DFT results

At the rVV10 level, the Mn-Fe-Co-Ni compound MnFe4Co2Ni (space group I4/mmm, No. 139) (remark: without LO-TO splitting) shows a highest-frequency Γ mode without LO–TO splitting of 308 cm⁻¹.
At the r2SCAN level, a 2D sheet of tin niobium sulfide Sn2NbS6 (remark: without LO-TO splitting) shows a highest-frequency Γ mode without LO–TO splitting of 340 cm⁻¹.
According to PET-OMat-S (machine-learned potential), NiCu4Ag2In2 (space group C2/m) (remark: without LO-TO splitting) has a highest-frequency Γ mode without LO–TO splitting of 207 cm⁻¹.
According to MACE-MPA-0 (machine-learned potential), Ag5Al6 (space group Immm) (remark: doubtful: it relaxed to a cell whose proportions differ from the given one's by over 8%; without LO-TO splitting) has a highest-frequency Γ mode without LO–TO splitting of 259 cm⁻¹.
According to HSE06+D3, CClN (space group Pmmn, No. 59) (at 1.5 GPa) (remark: without LO-TO splitting) has a highest-frequency Γ mode without LO–TO splitting of 2358 cm⁻¹. Experimentally, CClN (Pmmn) at ambient pressure has a highest zone-centre phonon of 2210 cm⁻¹ (polycrystal, 78 K, Raman).
According to MACE-MPA-0 (machine-learned potential), calcium disulfide (space group C2/c, No. 15) (remark: without LO-TO splitting) has a highest-frequency Γ mode without LO–TO splitting of 383 cm⁻¹.
According to rVV10, C6H11NS5 (space group P1, No. 1) (remark: without LO-TO splitting) has a highest-frequency Γ mode without LO–TO splitting of 3127 cm⁻¹.
According to PBEsol, the beryllium iron silicide BeFe2Si (space group P4/mmm, No. 123) (remark: doubtful: differences from other cells or methods may come from unequal k-meshes, smearings or other settings; without LO-TO splitting) has a highest-frequency Γ mode without LO–TO splitting of 519 cm⁻¹.